* trigonal Mo2WN3 [P-3m1], +0.8% biaxial strain in the (0001) plane: PBEsol average volume per atom 10.0 Å^3/atom
* TaZn2 [Cmmm], +1.6% uniaxial strain along [001], other dimensions held: PW91 density of states within about 0.2 eV of the Fermi energy 0.289 states/eV per atom
* tetragonal ScYN2 [P-4m2]: r2SCAN hole effective mass mh* harmonically averaged over directions 1.239 m₀
* gamma-Ni: PW91 density of states within about 0.2 eV of the Fermi energy 1.599 states/eV per atom, ⟨vF⟩ 2.922 10⁵ m/s, spin polarisation near the Fermi level -78.85 %, highest spin magnetic moment among all atomic sites 0.650 μ_B; vs experiment: ordered moment = 0.6 μB (for Ni, reduced to saturation at 0 K)
* monoclinic SnCuBi2 [Pm]: PET-MAD-S 1.6 (machine-learned potential) formation enthalpy 0.19 eV/atom
* rhombohedral Co4PdPt [R-3m]: PBE (remark: doubtful) net spin moment 1.39 Bohr magnetons per atom
* monoclinic TcO2: PBEsol average volume per atom 10.4 Å^3/atom
* L21-AlNi2Ti: PBEsol average volume per atom 12.4 Å^3/atom